{"compound": "InGa3As3Sb", "space_group": "R3m", "method": "GFN1-xTB (tight binding)", "volume per atom [Å^3/atom]": 26}
{"compound": "tetragonal CoCuSn", "space_group": "I4mm", "system": "P = 8 GPa", "method": "N12", "volume per atom [Å^3/atom]": 13}
{"compound": "rhombohedral As7Ga6In", "space_group": "R3m", "method": "DFT (PBEsol)", "volume per atom [Å^3/atom]": 23}
{"compound": "orthorhombic Ir4LiMgSn4", "space_group": "Pmm2", "method": "r2SCAN meta-GGA", "volume per atom [Å^3/atom]": 18}
{"compound": "hexagonal Hf2N2Se", "space_group": "P63/mmc", "system": "(0001) plane strained biaxially by -0.8%", "method": "DFT (PBEsol)", "volume per atom [Å^3/atom]": 15}
{"compound": "orthorhombic SSb4Sc5", "space_group": "Immm", "method": "r2SCAN meta-GGA", "volume per atom [Å^3/atom]": 24}
{"compound": "trigonal Co2Ge3Ni5Si", "space_group": "P3m1", "method": "r2SCAN meta-GGA", "volume per atom [Å^3/atom]": 12}
{"compound": "orthorhombic BaIn2Ir", "space_group": "Cmcm", "method": "DFT (PBEsol)", "volume per atom [Å^3/atom]": 25, "expt.": "volume = 25.71 Å³/atom (diffraction)"}